First-principles data

Within rev-vdW-DF2, germanium is found to have an atomic volume of 24 Å³ per atom. As measured, Ge (Fd-3m) has a volume of 22.64 Å³/atom (298 K, diffraction).